MACE-MPA-0 (machine-learned potential) predicts that orthorhombic Zr2HfSiO8 (Cmm2) has a B_0 of 205 GPa.
PET-OMat-S (machine-learned potential) predicts that rhombohedral CoPtNi2 (R3m) has a B_0 of 206 GPa.
MACE-MPA-0 (machine-learned potential) predicts that Pt2NiCu3 (P-3m1) has a B_0 of 178 GPa.
DFT-LDA predicts that W has a B_0 of 345 GPa. In the lab, W (Im-3m) shows a bulk modulus of 311 GPa (293 K).
DFT (PBE) gives ScInN2 (Imma) a B_0 of 178 GPa.
PET-OMat-S (machine-learned potential) gives TaW2Mo (C2/m) (C2/m order with 67% unlike pairs) a B_0 of 258 GPa.
PET-OMat-S (machine-learned potential) gives monoclinic Pt3Co5Si8 (Cm) a B_0 of 183 GPa.
MACE-MPA-0 (machine-learned potential) predicts that cubic perovskite CsCaCl3 (Pm-3m) has a B_0 of 23 GPa. Measurements on it find a bulk modulus of 25.3 GPa (cubic perovskite, 290 K, high-pressure neutron powder diffraction).
DFT (PBE) gives Al2AsSb (P-4m2) a B_0 of 57 GPa.
PET-OMAD-S+D3(BJ) (machine-learned potential) predicts that tetragonal SnS2 (I-42d) has a B_0 of 24 GPa. In the lab, SnS2 (berndtite, P-3m1) shows a bulk modulus of 29 GPa (single crystal, isothermal, linear P-V fit to 5 GPa, static compression).
MACE-MPA-0 (machine-learned potential) gives Zn3Pt3Si2 (Pmmm) a B_0 of 160 GPa.
PET-OMat-S (machine-learned potential) gives monoclinic Mg2GeSiN4 (P2_1) a B_0 of 156 GPa.